Calculated properties

- Sn4Pb2S3Se3 (space group Pm), neutral Se vacancy defect (site 3 of 3), 24-atom simulation cell: DFT-PBEsol calculated energy of the lowest unoccupied state relative to the highest occupied state 0.000 eV
- ordered Mo0.75W0.25S2 (space group Imm2), neutral antisite W on the Mo sublattice (site 1 of 2), 24-atom supercell, elemental reference states: DFT-r2SCAN (remark: doubtful: it includes the strain energy of another functional's geometry) formation energy E_f 0.22 eV
- CrNaSe2 (space group R-3m), (11-20) surface, 7.3 Å thick film: MACE-MPA-0 (machine-learned potential) surface energy 0.56 J/m²
- TiZrHfS6 (space group R3), isolated sheet, N = 2 layers: r2SCAN+D3(BJ) me* 0.59 m_e
- CdZn2O3 (space group P63mc), neutral Cd vacancy, 36-atom cell: DFT-PBEsol (remark: doubtful: the moment doesn't fit the electron count, so bands are partly filled on this k-mesh) net μ_spin per cell 0.943 Bohr magnetons, largest atomic spin magnetic moment 0.169 Bohr magnetons
- HfWC (space group P3m1), (11-20) surface, 6.2 Å film: DFT-PBEsol E_vac − EF 3.51 eV
- 1T-titanium diselenide, isolated sheet, N = 3 layers: optB88-vdW cleavage energy 0.43 J/m²
- alpha-gallium oxide (space group R-3c), (0001) surface, 9.1 Å thick film: HSE06@PBE calculated bandgap energy 4.27 eV [measured: bulk Ga2O3 (α, corundum, R-3c): band gap 5.1 eV]
- stannum indium sulfide (In4SnS8) (space group R3m), Sb substituting for S (next to 2 In and 1 Sn), substituted fraction x = 1/16: DFT-r2SCAN (remark: doubtful: it includes the strain energy of another functional's geometry) substitutional energy 2.34 eV
- niobium (Nb) (space group Im-3m), substitutional Pb, substituted fraction x = 1/32: DFT-PBEsol N(E) within ~0.4 eV of EF 1.234 states/eV per atom
- wurtzite aluminum antimonide (space group P63mc), (11-20) surface, 6.5 Å thick film: PBEsol+D3(BJ) VBM depth below vacuum 5.18 eV [measured: AlSb (F-43m): ionisation energy 5.2 eV]
- PdTa2Se6 (space group C2/m), isolated sheet, N = 2 layers: optB88-vdW calculated bandgap energy 0.00 eV [measured: bulk PdTa2Se6 (C2/m): band gap 0 eV (a metal, no gap)]
- lanthanum oxyiodide (LaOI) (space group P4/nmm): PBE+D3(BJ) calculated bandgap energy 3.20 eV [measured: optical gap 4.82 eV (powder, diffuse reflectance edge)]
- VTa2N3 (space group P3): DFT-PBE heat of formation -1.10 eV/atom
- Al2ZnNiZr2 (space group C2/m): DFT-PBEsol heat of formation -0.44 eV/atom
- CdZn2S3 (space group P3m1), neutral S vacancy (next to 3 Cd and 1 Zn), 24-atom cell: PBE0@PBE calculated largest gap near EF 3.051 eV, calculated energy of the lowest unoccupied state relative to the highest occupied state 3.051 eV
- B1 silver chloride: HSE06@PBE calculated bandgap energy 2.36 eV [measured: band gap 3.0 eV]
- cadmium chloride (CdCl2) (space group R-3m), isolated sheet, N = 5 layers: r2SCAN+D3(BJ) average distance from each atom to its closest neighbor 2.643 angstrom, thickness t measured between outermost atomic centres 26.36 angstrom, average interlayer distance d 5.866 angstrom
- zinc-blende cadmium selenide, Cu substituting for Cd, substituted fraction x = 1/16: DFT-HSE06 (remark: doubtful) net μ_spin per cell 1 Bohr magnetons
- ZnSnSe2 (space group R3m), isolated sheet, N = 3 layers: PBE0@PBE calculated minimum direct band gap 1.495 eV
- Pb5SSe4 (space group Immm), (010) surface, 9.3 Å film: DFT-PBE VBM depth below vacuum 4.52 eV
- MoZrSe2Te2 (space group Pm): rev-vdW-DF2 N(E) within ~0.4 eV of EF 0.511 states/eV per atom
- LiNbO3-type magnesium titanate: DFT-PBE calculated bandgap energy 3.48 eV [measured: MgTiO3 (R-3): band gap 3.7 eV (298 K)]
- AlBNP (space group P3m1), (11-20) surface, 11.1 Å thick film: HSE06@PBE EA 3.10 eV